wurtzite mercuric telluride in P63mc / SCAN / volume per atom: 34.1 A^3/atom [experiment: HgTe (F-43m): volume 33.70 Å³/atom (diffraction)]
TlRuCrO6 in P-31m / DFT-PBEsol / net magnetization: 0.14 Bohr magnetons per atom
Ga8N4As3Sb in P3m1 / DFT (r2SCAN) / ΔH_f: -0.10 eV per atom
beryllium zinc oxide BeZnO2 in I-42d / DFT (r2SCAN) / volume per atom: 9.0 A^3/atom
ordered Mg0.25Cd0.75Se0.75Te0.25 in Pmm2, +1% (001) biaxial strain / DFT-PBEsol / volume per atom: 23.4 A^3/atom
strontium scandium silver telluride SrScAgTe3 in P21/m / DFT-PBEsol / K_0: 40 GPa
cesium uranium sulfide Cs2US4 in I4/mmm / r2SCAN+D4 / CBM effective mass: 0.98 m_0
cesium chromium oxide CsCrO2 in Fd-3m / DFT-PBEsol / volume per atom: 19.0 A^3/atom
Cu2 Hg1 S2 Se1 Si1 Te1 in P1 / DFT (LDA) (remark: doubtful: it includes the strain energy of another functional's geometry) / ΔH_f: -0.31 eV per atom
ordered Cd0.8Zn0.2S0.6Te0.4 in Cm / MACE-MPA-0 (machine-learned potential) (remark: without LO-TO splitting) / highest-frequency Γ mode without LO–TO splitting: 257 cm⁻¹
Hg-Sc-Au compound HgScAu in P63/mmc / DFT (r2SCAN) / density of states within about 0.4 eV of the Fermi energy: 0.525 states/eV per atom / E − E(P-62m): -27.65 meV/atom
Br1 F1 Pb1 in Cmcm / TASK / computed E_g^dir: 4.491 eV
Pb3 Se3 Sn1 Te1 in Amm2 / DFT (r2SCAN) / ΔH_f: -0.56 eV per atom
Ti3Sn in Pm-3m / rSCAN (remark: doubtful) / ⟨v_F⟩: 2.039 10⁵ m/s
Co-Ag-Ir compound Co2Ag2Ir3 in Cm, +1.6% (001) biaxial strain / hybrid DFT (HSE06) (remark: doubtful: it relaxed to a cell whose proportions differ from the given one's by over 8%) / computed band gap: 0.00 eV
Au4CuAg4 in I-42m / HSEsol / volume per atom: 17.5 A^3/atom
lead-tin yellow type I in I4/mmm / hybrid DFT (HSE06) / computed band gap: 3.10 eV
Sn2Se3 in R-3m / DFT (LDA) / density of states within about 0.2 eV of the Fermi energy: 0.371 states/eV per atom
copper tungsten selenide CuWSe4 in P2/c / PBEsol+SOC / density of states within about 0.4 eV of the Fermi energy: 0.538 states/eV per atom
Ti5Al11 in P4mm / hybrid DFT (HSE06) / density of states within about 0.4 eV of the Fermi energy: 0.300 states/eV per atom
6H-silicon carbide, initially P63mc / DFT (LDA) / ΔH_f: -0.27 eV per atom [experiment: formation enthalpy -65.2 kJ/mol (6H, 298 K)]
Mo-Fe-Ir compound MoFeIr2 in Pmmm, same cell size and shape as CrFeIr2 / DFT (r2SCAN) / computed band gap: 0.00 eV
TiSiGe in Fdd2, +2% uniaxial strain along [100] / optB88-vdW / density of states within about 0.2 eV of the Fermi energy: 0.363 states/eV per atom
KFeAlH6 in P312, on the lattice of KOsAlH6 / hybrid DFT (HSE06) / ⟨d_NN⟩: 1.757 angstrom / Fe-site bond length averaged over the 6 nearest neighbours: 1.624 angstrom
C2 Co1 O6 Pb1 in R-3m / SevenNet-l3i5 (machine-learned potential) / lowest optical phonon frequency at Γ (imaginary shown as negative): -164.3 cm⁻¹
Cd1 Cr1 I1 O6 in P-31c, ferromagnetic configuration / DFT-PBEsol / ΔH_f: -1.09 eV per atom
TaRuCoGa in F-43m, -1% biaxial strain in the (111) plane / LDA (VWN) / density of states within about 0.2 eV of the Fermi energy: 0.727 states/eV per atom / ⟨v_F⟩: 2.494 10⁵ m/s / spin polarisation in the vicinity of the Fermi level: 21.07 % / largest single-site spin moment (m_max): 0.544 μ_B
pyrochlore Lu2V2O7 in Fd-3m, spin-restricted / r2SCAN-L / density of states within about 0.4 eV of the Fermi energy: 0.903 states/eV per atom / energy difference E − E_FM (reference initialized as FM): 362.7 meV per V atom
Pt4PdFe7 in P-1 / PET-OMat-S (machine-learned potential) (remark: without LO-TO splitting) / highest-frequency Γ mode without LO–TO splitting: 239 cm⁻¹
As1 Ca1 N1 Pb2 in P4/mmm / DFT-PBEsol / volume per atom: 22.6 A^3/atom
RbMgCrI6 in P312 / DFT-PBEsol / ΔH_f: -1.03 eV per atom
TiVPtS6 in Cm, -3% biaxial strain in the (010) plane, other dimensions held / HSE06+D3(BJ) / largest single-site spin moment (m_max): 1.171 μ_B